First-principles data

Q: What does r2SCAN give for Sr₂Ag₂CoO₂Se₂ (space group I4/mmm)?
A: The density of states within about 0.2 eV of the Fermi energy is 0.073 states/eV per atom, the spin polarization near the Fermi level is -36.92 % and the maximum local spin moment is 2.396 Bohr magnetons.
When it is measured, the ordered moment is 3.7 μB (for Co, 5 K, powder neutron diffraction).

Task: estimate the r2SCAN result for Sc₄P₂SbAsO₁₆ (space group Immm) (uniaxial [010] strain of -1.2%).
Answer: onset energy of strong light absorption (abs. coeff. 10/μm) 5.103 eV, reflectance at 589 nm 12.75 %, n(589 nm) 2.111, imaginary refractive index (589 nm) 0.005, n(193 nm) 2.348 and imaginary refractive index (193 nm) 0.795

Q: What does r2SCAN give for Ni9ZnSn2 (space group P4/mmm)?
A: The density of states within about 0.4 eV of the Fermi energy is 0.743 states/eV per atom, the spin polarization near the Fermi level is -37.99 % and the maximum local spin moment is 0.558 Bohr magnetons.

Q: What does SOGGA give for Ga₅Al₂P₃Sb₄ (space group R3m)?
A: The cell volume per atom is 24.7 Å^3/atom.

Q: What does N12 give for KGa₆ (space group Pm3̄m)?
A: The enthalpy of formation is 0.08 eV/atom.

Q: What does CHGNet 0.3.0 (machine-learned potential) give for GdPd₂Si₂ (space group I4/mmm) (uniaxial [001] strain of -3%)?
A: The cell volume per atom is 17.4 Å^3/atom.

Q: What does vdW-DF give for Li₃MoO₃H₃ (space group R3)?
A: The bulk modulus B is 43 GPa.

Q: What does rVV10 give for krypton (space group Fm3̄m) (at p = 3 GPa)?
A: The computed Eg^dir is 7.037 eV.
Experiment gives Kr (solid, Fm-3m) at ambient pressure a band gap of 11.6 eV (single crystal).

Q: What does PBEsol give for Ni5CoCu4Bi2 (space group Cm)?
A: The density of states within about 0.4 eV of the Fermi energy is 0.863 states/eV per atom, the spin polarization near the Fermi level is -35.29 % and the maximum local spin moment is 1.673 Bohr magnetons.

Q: What does r2SCAN give for kyanite (Al₂SiO₅)?
A: The electron effective mass m* is 0.42 m_0.

Task: estimate the optPBE-vdW result for CoNi₂Pd₂ (space group I4/mmm).
Answer: density of states within about 0.2 eV of the Fermi energy 1.318 states/eV per atom, spin polarization near the Fermi level -64.23 % and maximum local spin moment 1.813 Bohr magnetons

Q: What does PBEsol+DMFT give for K2MgCoH6 (space group P-3m1)?
A: The largest screened d-shell local moment in the paramagnetic phase is 0.274 Bohr magnetons, the largest unscreened (instantaneous) d-shell local moment is 1.229 Bohr magnetons and the quasiparticle mass enhancement is 1.287.

Q: What does HSE06 give for Al₄BP₅ (space group R3m)?
A: The computed Eg^dir is 1.881 eV and the mh* (harmonic average over directions) is 0.351 m_0.

Q: What does rMS-RPBEl give for IrPd3 (space group Pm-3m) (remark: doubtful)?
A: The mean carrier speed at the Fermi energy is 3.414 10⁵ m/s.

Q: What does PBEsol give for MgAlInS₂Te₂ (space group C2)?
A: The cell volume per atom is 28.3 Å^3/atom.

Task: estimate the PET-OMat-S (machine-learned potential) result for Ru₄PtCu₃Al₈ (space group Amm2).
Answer: enthalpy of formation -0.59 eV/atom